Computed values

r2SCAN meta-GGA gives the strontium palladium antimonide SrPdSb (#187) a basal-plane ρλ of 13.78 10⁻¹⁶ Ω m² and a ρ0 × λ (∥ c) of 24.48 10⁻¹⁶ Ω m². vdW-DF-C09 gives intermetallic TaNi5 (#65) (remark: doubtful: it includes the strain energy of another functional's geometry) a formation energy from the elements of -0.25 eV per atom. r2SCAN meta-GGA predicts that Mo2IrNi (P4/mmm) has a basal-plane ρλ of 7.925 10⁻¹⁶ Ω m² and a ρ0 × λ (∥ c) of 12.16 10⁻¹⁶ Ω m². r2SCAN meta-GGA predicts that Ta3Mn3Ir3Al2Tl (#44) (under biaxial strain of -1.5% in the (001) plane) (remark: without LO-TO splitting) has an ω_max(Γ) of 338 cm⁻¹. PET-OMat-S+D3(BJ) (machine-learned potential) predicts that caesium hexafluorobromate (#166) (under biaxial strain of +1.5% in the (11-20) plane) has a lowest ω_opt(Γ) (< 0 if imaginary) of 27.96 cm⁻¹. HSE06 hybrid DFT predicts that In3NP2 (#21) has a calculated minimum direct band gap of 0.238 eV. B3PW91 gives the radium gold indium oxide Ra2AuInO4 (#123) (under biaxial strain of +1.5% in the (110) plane) a calculated energy band gap of 2.84 eV. DFT-LDA predicts that intermetallic MgYIr2Ga2 (#164) has a calculated energy band gap of 0.00 eV. PET-OMat-S (machine-learned potential) predicts that V3W2 (I4/mmm) has an arithmetic mean of the Voigt and Reuss shear moduli of 46.96 GPa, a polycrystalline Young's modulus (Hill) of 131.5 GPa, an elastic constant C11 of 317.4 GPa, an elastic constant C12 of 165.5 GPa, an elastic constant C13 of 170.2 GPa and an elastic constant C33 of 321.4 GPa. DFT (PBEsol) gives intermetallic LuScIn (#129) an electronic density of states near the Fermi level (within about 0.2 eV) of 1.224 states/eV per atom, an arithmetic mean of the Voigt and Reuss shear moduli of 21.17 GPa, a polycrystalline Young's modulus (Hill) of 57.19 GPa, an elastic constant C11 of 73.16 GPa, an elastic constant C12 of 67.87 GPa and an elastic constant C13 of 38.66 GPa. r2SCAN meta-GGA gives the lutetium tantalum sulfide LuTaS4 (#15) (remark: without LO-TO splitting) an ω_max(Γ) of 440 cm⁻¹. DFT (PBEsol) predicts that chalcopyrite CuBSe2 (under biaxial strain of +0.5% in the (001) plane) has a static dielectric constant ε0 of 10.8. HSE12s gives the gold tin antimonide Au2SnSb (#166) (under biaxial strain of -1.5% in the (11-20) plane) an electronic density of states near the Fermi level (within about 0.2 eV) of 0.399 states/eV per atom, an average vF of 11.15 10⁵ m/s, a strain energy per atom of 2.940 meV atom⁻¹ and an average in-plane stress (tensile positive) of -1.361 GPa. MACE-MPA-0 (machine-learned potential) gives the strontium nickel arsenide SrNi2As2 (#139) (under biaxial strain of +3% in the (100) plane) a mean atomic volume of 18.8 Å³/atom. HSE06 hybrid DFT gives intermetallic Co3Ni (#187) a mean atomic volume of 11.4 Å³/atom. LDA+U gives Cs2SrZnI2Br4 (#139) a mh* (harmonic average over directions) of 1.120 m_e. DFT (PBEsol) predicts that intermetallic LaYPtPd (#216) has a θD from elastic constants of 186.2 K. HSE06 hybrid DFT gives Ba2SrIn2As3P (Cm) a mean atomic volume of 29.8 Å³/atom. r2SCAN meta-GGA predicts that Ni2CuAl (P4/mmm) has a formation energy from the elements of -0.39 eV per atom. Measurements on Ni2CuAl (alloy, Pm-3m) find a formation enthalpy of -155.6 kJ/mol (high-temperature direct reaction calorimetry). AFQMC gives SrH2SeS (#156) a cohesive energy of 3.399 eV per atom. DFT-LDA predicts that double perovskite Ba2YSbO6 has a calculated minimum direct band gap of 3.845 eV. MACE-MPA-0 (machine-learned potential) predicts that Ba3SrBi2O (Immm) has a θD from elastic constants of 179.6 K. DFT (PBEsol) gives Ir5Ni (P4/mmm) a lowest ω_opt(Γ) (< 0 if imaginary) of 81.77 cm⁻¹. r2SCAN+SOC predicts that AgHg2InSe2S2 (#42) has an AgHg2InS4–AgHg2InSe4 mixing energy (I-42m endmembers as reference) of 4.003 meV atom⁻¹.